Simulation summary

DFT-PBEsol predicts that cubic RuRhZnSn in F-43m has a ΔE_f of -0.31 eV atom⁻¹.

PBE0 predicts that rhombohedral CaLa2TiO6 in R3 has a calculated band gap of 6.00 eV.

DFT-r2SCAN predicts that TiMn2Ga in Fm-3m (-1.2% biaxial strain in the (001) plane) (remark: doubtful) has a min. optical phonon freq. at Γ (imag. as negative) of 178.4 1/cm.

LAK predicts that B1 ScS has a mean atomic volume of 18.3 Å³/atom. When ScS (Fm-3m) is measured, the volume is 17.23 Å³/atom (diffraction).

DFT-HSE06 gives orthorhombic Ba6SrCa2Zn3 in Cmm2 (+3% biaxial strain in the (001) plane, other dimensions held) a density of states N(E) averaged over approximately E_F ± 0.4 eV of 1.034 states/eV per atom, a strain energy E_s of 7.722 meV/atom and a mean in-plane stress (negative in compression) of 0.868 GPa.

PET-OMat-S (machine-learned potential) predicts that tetragonal LaTi2Ga2 in I4/mmm has a min. optical phonon freq. at Γ (imag. as negative) of 113.2 1/cm.

DFT-r2SCAN gives orthorhombic K2VI3F in Immm a net spin moment of 0.43 μ_B/atom.

DFT-r2SCAN gives tetragonal ordered Mg0.5Hg0.5Te in P-4m2 (on the lattice of CdHgTe2) a calculated band gap of 0.93 eV.

DFT-HSE06 gives cubic CaMg3 in Fm-3m (remark: doubtful: it includes the strain energy of another functional's geometry) a ΔE_f of -0.04 eV atom⁻¹.

AM05 predicts that AgAlO2 in P63/mmc has a calculated band gap of 1.60 eV. When AgAlO2 (Pna21) is measured, the band gap is 2.95 eV (powder).

r2SCAN+D3(BJ) predicts that monoclinic TiSn2Se6 in C2/m (-1.2% uniaxial strain along [010]) has a min. optical phonon freq. at Γ (imag. as negative) of -113.7 1/cm.

DFT-r2SCAN predicts that monoclinic ordered SiSe1.5S0.5 in C2 has a calculated density of 3.541 g/cc, an average distance from each atom to its closest neighbor of 2.216 angstrom, an a-axis length of 10.61 angstrom, a cell parameter along the b axis of 5.860 angstrom, a length of lattice vector c of 5.763 angstrom and an interaxial angle β in the conventional cell of 121.7 degrees.

DFT-r2SCAN predicts that tetragonal Ca3AlO4F in I4/mcm (on the lattice of Sr3AlO4F) (remark: without LO-TO splitting) has an ω_max(Γ) of 697 1/cm.

DFT-r2SCAN gives tetragonal Nb5In in P4/mmm (+3.6% biaxial strain in the (001) plane) a strain perpendicular to the (001) plane of -3.195 %.

DFT (LDA) gives trigonal InGa4BSb6 in P3m1 a mean atomic volume of 27.0 Å³/atom.

DFT-r2SCAN predicts that orthorhombic NiCuGa in Amm2 has a density of states N(E) averaged over approximately E_F ± 0.2 eV of 0.364 states/eV per atom.

DFT-PBEsol gives tetragonal Pt2B in P4/mmm a calculated band gap of 0.00 eV.

PET-OMAD-S (machine-learned potential) gives Ba2Rh2Si3Ge3 in C2 (remark: without LO-TO splitting) an ω_max(Γ) of 343 1/cm.

Stillinger-Weber (force field) gives Zn2STe in P3m1 (+3% uniaxial strain along [11-20]) a strain energy E_s of 7.071 meV/atom and a uniaxial stress σ (positive in tension) of 2.925 GPa.

N12 predicts that triclinic MgZnSi2Sb3P in P1 has a directionally averaged hole effective mass (harmonic mean) of 0.180 mₑ and a ΔE_mix vs. I-4 MgZnSi2P4 and I-4 MgZnSi2Sb4 of 25.21 meV/atom.

DFT (LDA) predicts that cubic ZnRh2In in Fm-3m (remark: without LO-TO splitting) has an ω_max(Γ) of 217 1/cm.

DFT-r2SCAN gives Ca3HfZr2Sb6 in Cm a calculated density of 5.856 g/cc, an average distance from each atom to its closest neighbor of 2.986 angstrom, an a-axis length of 7.301 angstrom, a cell parameter along the b axis of 12.64 angstrom, a length of lattice vector c of 7.834 angstrom and an interaxial angle β in the conventional cell of 108.1 degrees.

PBEsol+SOC predicts that monoclinic Cs2ThPbSeS3 in Pm has a calculated band gap of 1.68 eV.

MACE-MPA-0 (machine-learned potential) gives tetragonal Li2BaS2 in I4/mmm a ΔE_f of -1.61 eV atom⁻¹.

DFT-r2SCAN predicts that tetragonal YC2 in I4/mmm (+1% uniaxial strain along [110]) has a calculated band gap of 0.00 eV. In experiments on unstrained YC2 (CaC2 type (C11a), body-centred tetragonal, I4/mmm), the band gap is 0 eV (a metal, no gap).

BEEF-vdW gives tetragonal HfZr2Pd in P4/mmm a mean atomic volume of 20.8 Å³/atom.

rVV10 predicts that As4SO3 in P1 has a ΔE_f of -0.58 eV atom⁻¹.

DFT-PBEsol predicts that orthorhombic Sr2AgHg in Amm2 has a ΔE_f of -0.42 eV atom⁻¹.

DFT (LDA) predicts that β-Cu2HgI4 in I-42m (-3% uniaxial strain along [001]) has a mean atomic volume of 30.8 Å³/atom. Experimentally, unstrained Cu2HgI4 (I-42m) has a volume of 32.45 Å³/atom (diffraction).

SCAN predicts that orthorhombic BaMgC4 in Cmmm has a directionally averaged hole effective mass (harmonic mean) of 1.326 mₑ.

PBEsol+SOC predicts that orthorhombic Zr2ZnAl in Cmmm (remark: doubtful: it includes the strain energy of another functional's geometry) has a ΔE_f of -0.37 eV atom⁻¹.

rVV10 gives rhombohedral LiAgTeBr6 in R3 a bulk modulus B of 20 GPa.